DFT results

formula & symmetry & case & functional & remark & cell volume per atom [Å3/atom] & experimental value \\
\hline
body-centered cubic Na & - & -0.75% biaxial strain parallel to (111) & MACE-MPA-0 (machine-learned potential) & - & 36.2 & unstrained Na (Im-3m): volume = 37.98 Å³/atom (78 K, diffraction) \\
GaCu3Ba2 & Pmm2, no. 25 & - & DFT-HSE06 & - & 26.5 & - \\
In2PdBa & Cmcm, no. 63 & - & DFT-HSE06 & - & 28.4 & - \\
BiInVF6 & P3, no. 143 & - & DFT-PBEsol & doubtful: two programs disagree under PBEsol & 16.8 & - \\
Al2InP3 & I-4m2, no. 119 & under 2 GPa & DFT-r2SCAN & - & 21.6 & - \\
Mo2AgLaO8 & I-4, no. 82 & under 5 GPa & MACE-MPA-0 (machine-learned potential) & - & 13.7 & - \\
BaPb3S4 & Cmmm & -1.6% uniaxial strain along [010] & DFT-r2SCAN & - & 27.9 & - \\
KLi2F3 & I4/mmm & - & DFT-HSE06 & - & 11.6 & - \\
NbO2 & Pa-3, no. 205 & - & DFT-HSE06 & - & 10.6 & NbO2 (I41/a): volume = 11.72 Å³/atom (diffraction) \\
CuRh & Pm-3m, no. 221 & - & TPSS & - & 12.8 & - \\
Th2N2Se & P-3m1, no. 164 & uniaxial [1-100] strain of +2% & PET-OMat-S (machine-learned potential) & - & 20.5 & - \\
ordered GaSe0.5S0.5 & P2/m, no. 10 & - & PET-OMat-S+D3(BJ) (machine-learned potential) & - & 23.1 & - \\
MoTi5 & P-3m1, no. 164 & - & DFT-HSE06 & - & 16.5 & - \\
MgBaAsBr & P4/nmm, no. 129 & +2% biaxial strain parallel to (110) & PET-OMAD-S (machine-learned potential) & - & 29.3 & - \\
TlCs4I4Cl & I4, no. 79 & - & DFT-PBEsol & - & 50.6 & - \\
ordered GaTe0.75Se0.25 & Pm, no. 6 & - & rVV10 & - & 30.2 & - \\